As measured, unstrained NiSi (Pnma) has a plasma energy of 3.8 eV (Drude fit to optical constants). At the DFT (r2SCAN) level, NiSi (Imma) (on the lattice of NiAl) (remark: doubtful: it relaxed to a cell whose proportions differ from the given one's by over 8%) shows a density of states within about 0.2 eV of the Fermi level of 0.492 states/eV per atom, a mean Fermi velocity of 4.647 10⁵ m/s, a Drude plasma energy (mean over directions) of 5.912 eV and a resistivity times mean free path, ρλ (mean over directions) of 8.661 10⁻¹⁶ Ω m².